Calculated properties

- orthorhombic BaAsF (Cmcm): PET-MAD-S 1.6 (machine-learned potential) softest optical mode frequency at q = 0 (negative if unstable) 71.27 cm^-1
- tetragonal Ti2GaSb3 (P-4m2): PBEsol softest optical mode frequency at q = 0 (negative if unstable) 89.86 cm^-1, e-ph resistivity at 300 K (I ∥ ab) 21.35 uOhm cm, phonon-limited resistivity along the c axis at 300 K 112.4 uOhm cm, EPC constant λ 0.300, electron MFP at 300 K 7.896 nm
- cubic La6LuScO2 (Fm-3m), under biaxial strain of +0.5% in the (001) plane: MACE-MPA-0 (machine-learned potential) softest optical mode frequency at q = 0 (negative if unstable) -26.29 cm^-1
- tetragonal ordered In0.5Ga0.25Al0.25Sb (I-4): PET-MAD-S 1.6 (machine-learned potential) softest optical mode frequency at q = 0 (negative if unstable) 47.84 cm^-1, mean phonon thermal conductivity κph at a temperature of 300 K 13.53 W/mK, lattice thermal conductivity κ⊥ (normal to c) at 300 K 14.07 W/mK, c-axis component of the lattice thermal conductivity tensor at 300 K 12.44 W/mK, orientation-averaged phonon thermal conductivity at 300 K for isotopically pure material 13.59 W/mK
- tetragonal WNi6Zn (P4/mmm), under biaxial strain of +1% in the (001) plane: PET-OMat-S (machine-learned potential) softest optical mode frequency at q = 0 (negative if unstable) 128.4 cm^-1
- SiBr3 (R-3), at 4 GPa: rVV10 softest optical mode frequency at q = 0 (negative if unstable) 44.70 cm^-1
- YZr4O9 (P1), at 5 GPa: PET-OMat-S (machine-learned potential) softest optical mode frequency at q = 0 (negative if unstable) 108.6 cm^-1
- AlB2-type CaSi2: HSE06 softest optical mode frequency at q = 0 (negative if unstable) -78.03 cm^-1
- α-Bi2Se3, uniaxial strain ε = -1.2% along [11-20]: rVV10 softest optical mode frequency at q = 0 (negative if unstable) 39.48 cm^-1
- Hg5S3Te2 (R3m): PET-OMAD-S (machine-learned potential) softest optical mode frequency at q = 0 (negative if unstable) 14.80 cm^-1
- triclinic CuAgZnSiSTe3 (P1), under biaxial strain of -0.8% in the (001) plane: r2SCAN softest optical mode frequency at q = 0 (negative if unstable) 43.81 cm^-1
- Mg3Zn2 (P-3m1): PBEsol softest optical mode frequency at q = 0 (negative if unstable) 109.3 cm^-1, e-ph resistivity at 300 K (I ∥ ab) 7.688 uOhm cm, phonon-limited resistivity along the c axis at 300 K 11.43 uOhm cm, EPC constant λ 0.237, electron MFP at 300 K 20.49 nm
- B19 WIr, under biaxial strain of +0.8% in the (001) plane: r2SCAN softest optical mode frequency at q = 0 (negative if unstable) 82.14 cm^-1
- orthorhombic TaMoN2 (Pmm2): HSE06 softest optical mode frequency at q = 0 (negative if unstable) 184.7 cm^-1
- SnGe4 (R3m), at 6 GPa: r2SCAN softest optical mode frequency at q = 0 (negative if unstable) 35.35 cm^-1
- trigonal CsK2Br3 (P-3m1): PET-MAD-S 1.6+D3(BJ) (machine-learned potential) softest optical mode frequency at q = 0 (negative if unstable) 48.68 cm^-1
- C15 NbCo2 (Fd-3m): SevenNet-0 (machine-learned potential) softest optical mode frequency at q = 0 (negative if unstable) 53.82 cm^-1
- L12 Pt3Ga: HISS softest optical mode frequency at q = 0 (negative if unstable) 108.2 cm^-1
- tetragonal Ag3BiS4 (I-42m): PBEsol softest optical mode frequency at q = 0 (negative if unstable) 42.18 cm^-1
- orthorhombic RuWO5 (Amm2): PET-MAD-S 1.6 (machine-learned potential) softest optical mode frequency at q = 0 (negative if unstable) 75.14 cm^-1
- In3P2As (I-4m2): PBEsol softest optical mode frequency at q = 0 (negative if unstable) 52.67 cm^-1
- tetragonal ordered Mg0.5Cd0.25Zn0.25Te (I-42m): PET-OMAD-S+D3(BJ) (machine-learned potential) softest optical mode frequency at q = 0 (negative if unstable) 38.52 cm^-1, mean phonon thermal conductivity κph at a temperature of 300 K 4.359 W/mK, lattice thermal conductivity κ⊥ (normal to c) at 300 K 4.635 W/mK, c-axis component of the lattice thermal conductivity tensor at 300 K 3.806 W/mK, orientation-averaged phonon thermal conductivity at 300 K for isotopically pure material 4.437 W/mK
- kotulskite (PdTe) (P63/mmc): r2SCAN softest optical mode frequency at q = 0 (negative if unstable) 72.82 cm^-1, e-ph resistivity at 300 K (I ∥ ab) 34.89 uOhm cm, phonon-limited resistivity along the c axis at 300 K 22.50 uOhm cm, EPC constant λ 0.935, electron MFP at 300 K 4.423 nm; vs lab value: resistivity = 61.7 μΩ cm (NiAs-type hexagonal, single crystal, 300 K, four-probe resistivity), electron–phonon coupling constant = 0.7 (polycrystal, by McMillan's formula, McMillan formula from Tc and a Debye temperature of 200 K)
- tetragonal Zn4SnTe5 (I4/mmm): r2SCAN softest optical mode frequency at q = 0 (negative if unstable) -53.66 cm^-1
- orthorhombic Ce2CuO4 (Cmce): PBEsol softest optical mode frequency at q = 0 (negative if unstable) -112.7 cm^-1
- tetragonal Co2HfSi2 (I4/mmm): PBEsol softest optical mode frequency at q = 0 (negative if unstable) 142.6 cm^-1
- trigonal Al3As2Sb (P3m1), under biaxial strain of +1% in the (0001) plane: r2SCAN softest optical mode frequency at q = 0 (negative if unstable) 57.94 cm^-1, mean phonon thermal conductivity κph at a temperature of 300 K 45.06 W/mK, lattice thermal conductivity κ⊥ (normal to c) at 300 K 51.03 W/mK, c-axis component of the lattice thermal conductivity tensor at 300 K 33.12 W/mK, orientation-averaged phonon thermal conductivity at 300 K for isotopically pure material 45.90 W/mK
- trigonal ordered Zn0.5Hg0.5Te (P3m1): r2SCAN softest optical mode frequency at q = 0 (negative if unstable) 17.10 cm^-1
- rhombohedral LaAuGa2 (R-3m), under biaxial strain of -1.5% in the (0001) plane: HSE06 softest optical mode frequency at q = 0 (negative if unstable) 73.02 cm^-1
- WTaRu6 (P-6m2): PET-MAD-S 1.6 (machine-learned potential) softest optical mode frequency at q = 0 (negative if unstable) 84.03 cm^-1
- tetragonal ZrCo2Sb2 (I4/mmm): r2SCAN softest optical mode frequency at q = 0 (negative if unstable) 73.99 cm^-1
- tetragonal MnCuAl (P4/nmm): HSE12 softest optical mode frequency at q = 0 (negative if unstable) -169.3 cm^-1